In the lab, InAgO2 (R-3m) shows a volume of 14.63 Å³/atom (diffraction). delafossite InAgO2 (R-3m, no. 166) was studied in r²SCAN+D4, where its volume equals 14.6 Å³/atom.
Within r²SCAN, rhombohedral LuCaS2 (R-3m, no. 166) is found to have a volume of 20.9 Å³/atom.
Ca2PtP (Amm2) was studied in r²SCAN, where its volume equals 22.9 Å³/atom.
Experimentally, AgNCO (R-3) at ambient pressure has a volume of 16.27 Å³/atom (diffraction). rhombohedral silver fulminate (AgNCO) (at 8 GPa) was studied in r²SCAN, where its volume equals 13.4 Å³/atom.